| Crystal | Space group | System | experimental value | Method | Calculated band-gap energy [eV] |
|---|---|---|---|---|---|
| Cs4Cr2S5 | Cm | - | - | DFT-LDA | 0.35 |
| Al4As3PO16 | I-4 | -1.5% uniaxial strain along [001] | - | PBE+D3 | 4.50 |
| GaAl2P3 | I-4m2 | - | - | HSE06@PBE | 2.27 |
| BiSb5Te6 | P3m1 | ε_[11-20] = -0.5%, uniaxial | - | DFT-LDA | 0.00 |
| MoSSe | P-6m2 | under +6.75% shear between [1-100] and [0001] | MoSSe (P3m1): band gap = 1.96 eV (film, 1 layer, 13 K, scanning tunnelling spectroscopy) | GGA-PBE | 0.62 |
| BaRhAgAs2 | I-4m2 | - | - | GGA-PBEsol | 0.00 |
| ordered YSc0.5In0.5N2 | R3m | - | - | DFT-LDA | 0.78 |
| AlB2-type TaB2 | - | (0001) in-plane biaxial strain of +0.75% | unstrained TaB2 (P6/mmm): band gap = 0 eV (metallic, no gap) | GGA-PBEsol | 0.00 |
| GaAlO3 | R-3 | - | GaAlO3 (alloy, R-3c): band gap = 6.45 eV (film, XPS energy-loss onset) | HSE06@PBE | 5.87 |
| LiMgBi | P4/nmm | - | LiMgBi (antifluorite type, F-43m): band gap = 0.4 eV | PBE+D3(BJ) | 0.00 |
| trigonal Se | - | - | band gap = 1.84 eV (gray, helical chains) | DFT-LDA | 0.20 |
| hexagonal La2O3 | P-3m1 | - | band gap = 5.4 eV (single crystal, optical absorption edge) | GW (G0W0@PBE) | 5.19 |
| ordered Al0.5In0.5N | Cmmm | - | Al0.5In0.5N (alloy, wurtzite, P63mc): optical gap = 2.56 eV (film, sputtered on sapphire, degenerate n-type 10^20-10^21 cm-3, Burstein-Moss shifted) | GGA-PBEsol | 1.61 |
| Hg3S2Te | I-4m2 | at the lattice parameters of Cd3S2Te | - | HSE03 | 0.00 |
| Ga2AlP3 | Cm | - | - | PBE+SOC | 1.58 |
| calcite-type ZnCO3 | - | at p = 5 GPa | - | HSE06@PBE | 5.95 |
| ZrTi5N6 | C2/m | - | - | MS2 | 0.00 |
| InGa2As3 | I-4m2 | (001) in-plane biaxial strain of +2.4% | - | PBE+D3(BJ) | 0.00 |
| ordered Zr0.5Ti0.5S1.5Se0.5 | P3m1 | - | - | r²SCAN+D3(BJ) | 0.18 |
| h-BN | - | ε_[1-100] = +1.5%, uniaxial | unstrained BN (hexagonal (h-BN), P63/mmc): band gap = 5.8 eV (reflection) | GW (G0W0@LDA) | 4.84 |
| orthorhombic FeS2 | - | (001) in-plane biaxial strain of -1% | - | HSE06 hybrid DFT | 2.23 |
| Ca2CuO2Cl2 | I4/mmm | under +3.6% shear between [110] and [001] | unstrained Ca2CuO2Cl2 (I4/mmm): band gap = 2.0 eV (single crystal, 77 K, scanning tunnelling spectroscopy) | PBE+D3(BJ) | 0.00 |
| SnCdO2 | P4mm | on the lattice of SnZnO2 | - | HSE06@PBE | 0.98 |
| Li2SnTeO6 | R3 | - | Li2SnTeO6 (Pnn2): band gap = 4.0 eV | HSE06 hybrid DFT | 3.62 |